DFT results

GaIn3P4 (space group #215), uniaxially strained by -3.6% along [110]; GW (G0W0@PBE); theoretical bandgap energy: 1.24 eV [measured: In0.75Ga0.25P (P63mc): band gap 1.6 eV (nanostructure, 10 K, photoluminescence assigned to band-to-band emission)]